Calculated properties

alpha-titanium, at 5 GPa | LDA | atomic volume 16 A^3/atom [lab value: Ti (P63/mmc) at ambient pressure: volume 17.66 Å³/atom (diffraction)]